First-principles data

1. MnInO3 (space group R3, rhombohedral), at p = 4 GPa: PBEsol theoretical VBM–CBM gap 0.17 eV
2. YGa2AlN4 (space group P-42m): HSE06@PBE theoretical VBM–CBM gap 2.69 eV
3. W6Mo (space group Fmmm), -0.75% uniaxial strain along [010]: PBEsol theoretical VBM–CBM gap 0.00 eV
4. YAlN2 (space group P4/mmm, tetragonal): PBE theoretical VBM–CBM gap 0.34 eV
5. Ba2GaTaO6 (space group P4/mmm, tetragonal), +1.2% (100) biaxial strain: HSE06@PBE theoretical VBM–CBM gap 3.17 eV
6. LuTaO4 (space group P-4m2), at 10 GPa: HSE06@PBE theoretical VBM–CBM gap 4.47 eV
7. WNbS4 (space group P-6m2, hexagonal), in the unit cell of WVS4: PBE theoretical VBM–CBM gap 0.00 eV
8. Sn2SSe2Te (space group P3m1, trigonal), in the unit cell of Mo2SSe2Te: HSE06 theoretical VBM–CBM gap 0.00 eV
9. half-Heusler LiZnAs (space group F-43m, cubic): HSE06 theoretical VBM–CBM gap 1.63 eV; vs observed: band gap = 1.5 eV (direct)
10. MnI2 (space group C2/m), +1.6% uniaxial strain along [010]: HSE06 theoretical VBM–CBM gap 3.45 eV; vs observed: MnI2 (P-3m1): band gap = 4.4 eV (film, 1 layer, scanning tunnelling microscopy and spectroscopy)
11. 1T-HfSe2 (space group P-3m1), at 3 GPa: PBE+D3(BJ) theoretical VBM–CBM gap 0.00 eV; vs observed: HfSe2 (P-3m1) at ambient pressure: band gap = 1.1 eV
12. In3Al3P2Sb4 (space group P3m1, trigonal), in the unit cell of In3Al3As2Sb4: r2SCAN theoretical VBM–CBM gap 0.00 eV
13. GaAl (space group R-3m), +1.5% biaxial strain in the (10-10) plane: PBE theoretical VBM–CBM gap 0.00 eV
14. AlAu (space group R-3m, rhombohedral): PBEsol theoretical VBM–CBM gap 0.00 eV; vs observed: AlAu (monoclinic B31, P21/m): band gap = 0 eV (metallic, no gap)
15. InGa2AlO6 (space group R3, rhombohedral), +3% strain along the [0001] axis, no transverse cell relaxation: HSE06@PBE theoretical VBM–CBM gap 4.10 eV
16. ordered W0.5Mo0.5Se2 (space group Pmmn, orthorhombic), uniaxial [010] strain of -0.5%: GFN1-xTB (tight binding) theoretical VBM–CBM gap 1.24 eV; vs observed: W0.5Mo0.5Se2 (monolayer, P63/mmc): optical gap = 1.57 eV (monolayer, 300 K, photoluminescence)
17. ordered W0.75Mo0.25 (space group P2/m, monoclinic), uniaxial [100] strain of -0.75%: PBEsol theoretical VBM–CBM gap 0.00 eV
18. Sc2GaAlN4 (space group Cm), -1.5% biaxial strain in the (001) plane: r2SCAN+rVV10 theoretical VBM–CBM gap 1.50 eV
19. SnPbSTe (space group Pmn21): SCAN theoretical VBM–CBM gap 0.35 eV
20. Ag2ClBr (space group P3m1): GFN1-xTB (tight binding) theoretical VBM–CBM gap 2.49 eV
21. MoO3, sheet: PBEsol (remark: doubtful) theoretical VBM–CBM gap 1.90 eV
22. layered LiNiO2 (space group R-3m, rhombohedral), +1.5% (0001) biaxial strain: PBE theoretical VBM–CBM gap 0.00 eV; vs observed: unstrained LiNiO2 (R-3m): band gap = 0.4 eV (powder)
23. Cs2GeCl6 (space group Fm-3m), -1.5% biaxial strain in the (001) plane: PBE theoretical VBM–CBM gap 2.14 eV
24. ordered In0.5Ga0.5S (space group I222, orthorhombic): PBE theoretical VBM–CBM gap 0.24 eV